When CdFeGe2O6 (C2/c) is calculated with PBEsol, the ΔH_f is -1.5 eV atom⁻¹. We ran r²SCAN0 on black orthorhombic CsPbI3 and found that its theoretical electronic band gap is 4.1 eV. When Hf5Sn3B4N4 (Cm) is calculated with PBEsol (remark: doubtful: the cell and its end members may not have kept one structure), the excess enthalpy over a mechanical mixture of Cmcm Hf2BN and Cmcm Sn2BN is -14.11 meV/atom. When CaSc4Ni5 (P4/mmm) is calculated with MACE-MPA-0 (machine-learned potential), the Hill shear modulus is 40.67 GPa, the polycrystalline Young's modulus (Hill) is 106.4 GPa, the stiffness matrix element C11 is 155.2 GPa, the stiffness matrix element C12 is 58.71 GPa, the stiffness matrix element C13 is 58.85 GPa and the stiffness matrix element C33 is 168.8 GPa. We ran rMS-RPBEl on the (11-20) surface of Y3C (R-3m) (8.9 Å film) and found that its theoretical electronic band gap is 0.0 eV. We ran LDA on HfWNiSi3 (Pm) and found that its theoretical electronic band gap is 0.0 eV. When TaW2S4Se2 (Cm) is calculated with PBEsol, the electronic density of states near the Fermi level (within about 0.4 eV) is 0.310 states/eV per atom. When the Cs2TcBr6(110) surface (Fm-3m) (14.8 Å thin film) is calculated with r²SCAN+SOC (remark: doubtful: it includes the strain energy of another functional's geometry), the specific surface energy is 0.1 J m⁻². When thortveitite-type Cd2V2O7 is calculated with r2SCAN, the volume per atom is 14 Å³/atom. As measured, Cd2V2O7 (P-1) has a volume of 12.79 Å³/atom (296 K, diffraction). We ran r2SCAN on Ba4AgZn (P4/mmm) and found that its electronic density of states near the Fermi level (within about 0.4 eV) is 0.988 states/eV per atom. We ran rVV10 on a neutral vacancy on the P sublattice in SiP (P-3m1) (simulation box of 36 atoms) (remark: doubtful) and found that its total magnetic moment per cell is 0.332 μ_B and its max. atomic spin moment m_s is 0.029 μ_B. We ran r2SCAN on Co-site Nb in Co3Si (P63/mmc) (site fraction 1/18) and found that its electronic density of states near the Fermi level (within about 0.4 eV) is 1.010 states/eV per atom. We ran r2SCAN on Ge-site Li in Ti5Ge3 (P63/mcm) (doped with 8.33% lithium) and found that its electronic density of states near the Fermi level (within about 0.4 eV) is 0.719 states/eV per atom. When the MnNi5(10-10) surface (P-62m) (14.8 Å thin film) is calculated with r2SCAN, the electronic density of states near the Fermi level (within about 0.2 eV) is 0.825 states/eV per atom, the spin polarisation in the vicinity of the Fermi level is -62.45 % and the max. atomic spin moment m_s is 3.636 μ_B. When Mg substituting for Cu in Cu2HgSnS2Te2 (C2) (1 in 8) is calculated with LDA, the electronic density of states near the Fermi level (within about 0.4 eV) is 0.221 states/eV per atom. When the (010) surface of orthorhombic Cu2GeSe3 (Imm2) (11.7 Å film) is calculated with r²SCAN+D3(BJ), the workfunction is 4.8 eV.